First-principles data

PBE run on CaCrO4 [I41/amd], +0.75% biaxial strain in the (001) plane finished: volume per atom = 14.3 Å³/atom [experiment: unstrained CaCrO4 (I41/amd): volume = 13.89 Å³/atom (diffraction)]
PET-MAD-S 1.6 (machine-learned potential) run on Cu3LaBa2O7 [Pmmm], [001] axis strained uniaxially by -2% finished: volume per atom = 13.6 Å³/atom
PBE run on MoNbN2 [P-3m1], [0001] axis strained uniaxially by +2% finished: volume per atom = 10.6 Å³/atom
PBEsol run on NaNbO3 [R3c] finished: volume per atom = 11.9 Å³/atom [experiment: volume = 11.93 Å³/atom (84 K, diffraction)]
PBE run on TiLa2O5 [Pnma], [100] axis strained uniaxially by -3% finished: volume per atom = 15.5 Å³/atom [experiment: unstrained TiLa2O5 (Pnma): volume = 15.46 Å³/atom (293 K, diffraction)]
PBE run on PbTiBa2O6 [Fm-3m] finished: volume per atom = 14.6 Å³/atom
PBEsol run on Pt2Si [P6_3/mmc] finished: volume per atom = 14.6 Å³/atom [experiment: Pt2Si (I4/mmm): volume = 15.49 Å³/atom (diffraction)]
LDA run on PbSb2S2Te2 [R-3m] finished: volume per atom = 27.6 Å³/atom
PBEsol run on Li2TiMoO4 [P-6m2] finished: volume per atom = 8.9 Å³/atom
MACE-MPA-0 (machine-learned potential) run on Na2Bi2SO3 [Imm2], at 1 GPa finished: volume per atom = 19.7 Å³/atom
PET-MAD-S 1.6 (machine-learned potential) run on Hg3CdS3Se [Amm2] finished: volume per atom = 26.8 Å³/atom
PET-MAD-S 1.6+D3(BJ) (machine-learned potential) run on In4TeSeS2 [P3m1], +0.5% biaxial strain in the (0001) plane finished: volume per atom = 29.4 Å³/atom